Computed values

Within PBE+U, CaTa2V2O11 in R-3m is found to have a largest spin moment on one atom of 0.000 μB.

FeMnPtNi in Pmmm (+3% biaxial strain in the (001) plane) was studied in GGA-PBEsol, where its volume equals 12.6 Å³/atom.

Within GGA-PBE, mercury zinc sulfide (HgZn3S4) in #156 (+1.5% biaxial strain in the (0001) plane) is found to have a theoretical band gap of 0.79 eV.

intermetallic W4Mo in #12 was studied in GGA-PBEsol, where its lattice constant a equals 12.98 Å, its lattice constant b equals 4.450 Å, its lattice constant c equals 2.737 Å, its density equals 17.64 g/cm³, its mean distance to the nearest neighbour equals 2.725 Å and its β of the conventional cell equals 98.00 °.

Within PET-OMat-S (machine-learned potential), MnP-type FeP in #62 (-0.5% biaxial strain in the (001) plane) is found to have a volume of 11.2 Å³/atom. Measurements on unstrained FeP (Pnma) find a volume of 11.80 Å³/atom (diffraction).

Within r²SCAN, rock-salt ScN in #225 (+3% biaxial strain in the (111) plane) is found to have an energy relative to the unstrained cell of 28.85 meV/atom and a mean in-plane stress, positive in tension of 13.35 GPa.

Within SevenNet-0 (machine-learned potential), a sheet of platinum sulfide (PtS) is found to have a lowest optical phonon at the zone centre (negative if imaginary) of 62.65 cm⁻¹.

Within GGA-PBEsol, Pd8Ge3Si in #187 is found to have a density of states within about 0.4 eV of the Fermi level of 0.454 states/eV per atom.

iridium nickel germanide (IrNiGe2) in #11 was studied in GGA-PBE, where its density of states within about 0.2 eV of the Fermi level equals 0.271 states/eV per atom.

Within GGA-PBEsol, tungsten oxide (WO3) in #221 (-1.6% biaxial strain in the (111) plane) is found to have a volume of 13.6 Å³/atom. In the lab, unstrained WO3 (P21/c) shows a volume of 13.22 Å³/atom (diffraction).

Within LAK, TiReS2Se2 in #187 (-2.25% biaxial strain in the (0001) plane, other dimensions held) is found to have a density of states within about 0.2 eV of the Fermi level of 0.473 states/eV per atom and a spin polarisation near the Fermi level of 95.21 %.

Zn4Sn2SiGeO12 in #146 was studied in HSE06@PBE, where its theoretical smallest direct gap equals 3.273 eV.

Within GGA-PBEsol, intermetallic Sc4RuZnGa2 in #166 is found to have a density of states within about 0.2 eV of the Fermi level of 0.476 states/eV per atom.

rock-salt GaAs in Fm-3m was studied in GGA-PBE, where its density of states within about 0.2 eV of the Fermi level equals 0.546 states/eV per atom and its mean Fermi velocity equals 9.558 10⁵ m/s.

barium hafnium titanium oxide (Ba2HfTiO6) in #123 was studied in PET-OMAD-S (machine-learned potential) (remark: doubtful: the cells may differ in a second way, such as a distortion that only some of them made, so their differences needn't come from the stated change), where its volume equals 13.4 Å³/atom.

Within BLYP, rock-salt LuSe in Fm-3m is found to have a density of states at the Fermi level of 0.453 states/eV per atom and a mean Fermi velocity of 9.164 10⁵ m/s.

spinel MgFe2O4 (on the lattice of MnFe2O4) was studied in GGA-PBE, where its mean distance to the nearest neighbour equals 1.987 Å and its mean distance from the Mg site to its 4 nearest neighbours equals 1.968 Å.

BaMgF2I2 in Cm was studied in PET-MAD-S 1.6 (machine-learned potential) (remark: without LO-TO splitting), where its highest zone-center phonon equals 455 cm-1.

Si3As4 in #215 was studied in GGA-PBE, where its theoretical smallest direct gap equals 0.568 eV.

cubic perovskite KNiF3 in Pm-3m was studied in r²SCAN (remark: not the ground state; without LO-TO splitting), where its highest zone-center phonon equals 444 cm-1. In experiments on KNiF3 (Pm-3m), the highest zone-centre phonon is 458 cm⁻¹ (cubic perovskite, highest of three infrared-active f1u modes, infrared absorption).

FeMoSi2 in P21 (+1% biaxial strain in the (001) plane) was studied in GGA-PBEsol, where its density of states within about 0.2 eV of the Fermi level equals 0.784 states/eV per atom, its spin polarisation near the Fermi level equals 4.95 %, its largest spin moment on one atom equals 0.361 μB, its energy relative to the unstrained cell equals 2.430 meV/atom and its mean in-plane stress, positive in tension equals 3.212 GPa.

PbCd2SSe2 in P-3m1 (+3.6% biaxial strain in the (0001) plane) was studied in GGA-PBE, where its volume equals 25.5 Å³/atom.

Within AM05, niobium oxide (NbO2) in #225 is found to have a density of states within about 0.2 eV of the Fermi level of 1.141 states/eV per atom and a mean Fermi velocity of 1.952 10⁵ m/s.

Within r²SCAN, WMo2N3 in P-3m1 (+2% uniaxial strain along [0001]) is found to have a mean transverse strain of -0.573 %.